Calculated properties

| compound | space group | case | measured | method | remark | result |
|---|---|---|---|---|---|---|
| Lu2Sc2InGa2N7 | Imm2, no. 44 | - | - | DFT (r2SCAN) | - | V/N 11.6 Å3/atom |
| Pb7C | Amm2, no. 38 | - | - | DFT-PBEsol | - | density of states N(E) averaged over approximately E_F ± 0.2 eV 0.409 states/eV per atom |
| Hf6CoBi2 | P-62m, no. 189 | +3% biaxial strain in the (0001) plane | - | DFT-PBE | - | density of states N(E) averaged over approximately E_F ± 0.2 eV 0.679 states/eV per atom; strain energy 21.01 meV per atom; mean in-plane normal stress in the tension-positive convention 4.439 GPa |
| FeNiSi4 | R-3m, no. 166 | - | - | MACE-MPA-0 (machine-learned potential) | - | Hill-averaged shear modulus G_H 42.41 GPa; aggregate Young's modulus Y (VRH) 116.1 GPa; elastic modulus C11 222.6 GPa; elastic modulus C12 117.7 GPa; elastic modulus C13 101.3 GPa; elastic modulus C33 241.4 GPa |
| Co2NiSi6 | Cmmm | - | - | DFT-PBEsol | - | density of states N(E) averaged over approximately E_F ± 0.4 eV 0.257 states/eV per atom; E − E(I4/mmm ordering) -3.073 meV per atom |
| YInN2 | C2/m, no. 12 | +2% uniaxial strain along [100] | - | MACE-MPA-0 (machine-learned potential) | - | V/N 14.1 Å3/atom |
| Na6BiAs | P4/mmm, no. 123 | - | - | DFT (r2SCAN) | doubtful: the result may have an error that comes from the set-up or the analysis | bulk modulus K 25 GPa |
| AsSbSTe2 | - | sheet, +0.8% biaxial strain in its plane | - | HSE06+D3(BJ) | doubtful | CBM depth below vacuum 4.80 eV |
| Ga2NAs | P3m1, no. 156 | -2.4% biaxial strain in the (0001) plane | - | DFT-PBEsol | - | V/N 16.0 Å3/atom |
| WMoS4 | P-6m2 | +1% biaxial strain in the (0001) plane | - | GFN1-xTB (tight binding) | doubtful: it relaxed to a cell whose proportions differ from the given one's by over 8% | hole effective mass m_h* harmonically averaged over directions 0.690 m0; strain energy 2.254 meV per atom; mean in-plane normal stress in the tension-positive convention 2.060 GPa |
| CdAl4 | R-3m | -1% uniaxial strain along [11-20] | - | SevenNet-l3i5 (machine-learned potential) | - | strain energy 0.274 meV per atom; axial stress under uniaxial loading (tensile positive) -0.487 GPa |
| Fe2Mn3 | I4/mmm, no. 139 | - | - | PET-OMat-S (machine-learned potential) | not the ground state | elastic modulus C44 118.0 GPa; ν_H 0.328; longitudinal sound velocity v_l (polycrystalline) 5.791 km/s; polycrystalline transverse sound velocity 2.929 km/s; elastic Debye temperature θ_D 438.2 K |
| thortveitite-type Lu2Si2O7 | - | +3% biaxial strain in the (001) plane | - | DFT-PBE | doubtful | strain energy 14.69 meV per atom |
| HfVPtTe6 | P3m1, no. 156 | +1.5% biaxial strain in the (0001) plane, other dimensions held | - | PBE+D3(BJ) | - | magnetic moment per atom 0.17 Bohr magnetons per atom |
| In5GaP6 | P3m1 | - | - | DFT-PBE | doubtful: it includes the strain energy of another functional's geometry | ΔH_f -0.26 eV atom⁻¹ |
| HfSiSe | P4/nmm, no. 129 | +2% biaxial strain in the (001) plane | unstrained HfSiSe (P4/nmm): volume 18.27 Å³/atom (diffraction) | PBE+D3(BJ)-ATM+SOC | - | V/N 18.1 Å3/atom |
| ordered Hg0.5Zn0.5S | P3m1, no. 156 | - | - | DFT-PBE | doubtful | ΔH_f -0.46 eV atom⁻¹ |
| YTaO4 | P-4m2, no. 115 | - | YTaO4 (M' monoclinic, P2/c): formation enthalpy -2067 kJ/mol, or -3.571 eV/atom (powder, 298 K, oxide melt solution calorimetry with literature oxide enthalpies) | DFT-PBEsol | doubtful: it includes the strain energy of another functional's geometry | ΔH_f -3.17 eV atom⁻¹ |
| RuCoAl2 | Fm-3m, no. 225 | - | - | DFT (LDA) | - | ΔH_f -0.69 eV atom⁻¹ |
| ordered Ga1.5Al0.5AsBi | Pm, no. 6 | -2% biaxial strain in the (001) plane | - | DFT-PBE | - | maximum first-shell Al–neighbour separation r_max 2.790 Å; (001) out-of-plane strain 1.205 % |
| Ga3Al3As5Sb | P3m1, no. 156 | +2% biaxial strain in the (0001) plane | - | PET-OMat-S (machine-learned potential) | without LO-TO splitting | highest Γ-point phonon frequency 357 1/cm |
| beta-quartz GeO2 | P6222, no. 180 | - | GeO2 (amorphous): density 3.6 g/cm³ | DFT-PBE | - | density 3.435 g/cm3; average distance from each atom to its closest neighbor 1.752 Å; cell parameter a 5.427 Å; lattice parameter c 5.948 Å; shortest Ge nearest-neighbor distance 1.752 Å |
| Hf3Mo2N5 | Immm, no. 71 | - | - | PW91 | - | density of states N(E) averaged over approximately E_F ± 0.2 eV 0.434 states/eV per atom |
| cubic CsPbBr3 | Pm-3m | - | - | HSE06@PBE | - | calculated bandgap 2.38 eV |
| zinc-blende GaN | - | at 4 GPa | GaN (P63mc) at ambient pressure: volume 11.52 Å³/atom (diffraction) | Tersoff (force field) | - | V/N 11.2 Å3/atom |
| Cr3RuCN3 | P3m1 | - | - | DFT-PBEsol | - | density of states N(E) averaged over approximately E_F ± 0.2 eV 0.687 states/eV per atom |
| ordered InSb0.5As0.5 | F-43m, no. 216 | - | - | hybrid DFT (HSE06) | doubtful: it includes the strain energy of another functional's geometry | E − E(P-4m2 ordering) 2.696 meV per atom |
| BaFe2P2O8 | P-1, no. 2 | +2.4% uniaxial strain along [010] | unstrained BaFe2P2O8 (R-3): optical gap 1.5 eV (optical spectroscopy) | HSEsol | - | calculated bandgap 2.73 eV |
| SnSSe | - | 2D slab | - | SevenNet-0 (machine-learned potential) | - | lowest zone-centre optic mode frequency (negative when imaginary) 111.5 1/cm |
| Bi2Sb2SeTe5 | Cm | - | - | r²SCAN+rVV10 | - | calculated E_g^dir 0.212 eV |
| CuCrO2 | C2/m, no. 12 | -0.5% biaxial strain in the (001) plane | CuCrO2 (R-3m): ordered moment 2.8 μB (for Cr, give or take 0.2, the largest moment of an elliptical helix, at 5 K, by neutron diffraction, on a single crystal) | PW91 | - | maximum site-projected spin moment 2.675 μ_B |
| LiCu7O4 | C2/m, no. 12 | - | - | MACE-MPA-0 (machine-learned potential) | - | Hill-averaged shear modulus G_H 11.82 GPa; aggregate Young's modulus Y (VRH) 34.13 GPa; ν_H 0.444; longitudinal sound velocity v_l (polycrystalline) 4.646 km/s; polycrystalline transverse sound velocity 1.472 km/s; elastic Debye temperature θ_D 211.7 K |